| compound | symmetry | lab value | theory | remark | V/N [A^3/atom] |
|---|---|---|---|---|---|
| filled skutterudite LaOs4Sb12 | - | - | optB86b-vdW | - | 24.2 |
| KCl | - | volume 30.94 Å³/atom (diffraction) | DFT-PBEsol | - | 30.4 |
| OsO2 | P42/mnm | volume 10.75 Å³/atom (diffraction) | PBE0 | - | 10.7 |
| palmierite-type Ba3V2O8 | - | volume 15.70 Å³/atom (diffraction) | LAK | - | 16.3 |
| stephanite (Ag5SbS4) | - | volume 20.87 Å³/atom (diffraction) | optB88-vdW | - | 21.4 |
| SmBiW2O9 | Pnma | volume 14.09 Å³/atom (293 K, diffraction) | RPBE | - | 15.2 |
| tetragonal YB4 | #127 | volume 10.16 Å³/atom (diffraction) | PET-MAD (a learned potential that was trained on r2SCAN), at its own relaxed structure and not DFT's | - | 10.2 |
| pyrite-type ZnS2 | - | - | PBE+D3 | - | 17.2 |
| rhombohedral Rh2O3 | #167 | - | revPBE+D3 | - | 10.7 |
| L10 TiRh | - | volume 14.60 Å³/atom (diffraction) | DFT-PBEsol | - | 14.4 |
| tetragonal PdSn2 | #142 | volume 21.37 Å³/atom (diffraction) | DFT (LDA) | - | 20.8 |
| tetragonal CuAlTe2 | #122 | - | r2SCAN-L | - | 27.4 |
| zircon-type TbVO4 | - | volume 13.44 Å³/atom (diffraction) | PBEsol, at 300 K with vibrations, on the crystal relaxed again in that | - | 13.4 |
| RbTi2(PO4)3 | R-3c | volume 12.97 Å³/atom (295 K, diffraction) | vdW-DF-cx | - | 13.2 |
| cadmium thiogallate (CdGa2S4) | - | volume 22.37 Å³/atom (diffraction) | revTPSS | - | 22.9 |
| rhombohedral LaAlO3 | #167 | volume 10.85 Å³/atom (diffraction) | DFT-HSE06 | - | 10.8 |
| lacunar spinel GaNb4S8 | - | volume 19.14 Å³/atom (293 K, diffraction) | HSEsol | - | 18.6 |
| α-Na2MoO4 | - | volume 13.50 Å³/atom (298 K, diffraction) | DFT-PBEsol | - | 13.4 |
| tetragonal SrC2 | - | volume 19.09 Å³/atom (diffraction) | HSE06+D3 | - | 18.4 |
| trigonal ZrSeS | #156 | - | r2SCAN+D3 | - | 24.1 |
| Cs2TeI6 | Fm-3m | - | HSEsol | - | 43.8 |
| tetragonal LaOBr | #129 | volume 21.31 Å³/atom (diffraction) | BLYP | it relaxed far from the starting structure | 38.1 |
| rhombohedral LiBaB9O15 | #167 | volume 11.37 Å³/atom (293 K, diffraction) | r2SCAN0 | - | 11.3 |
| rhombohedral Li2WO4 | #148 | volume 13.61 Å³/atom (diffraction) | r2SCAN0 | - | 13.3 |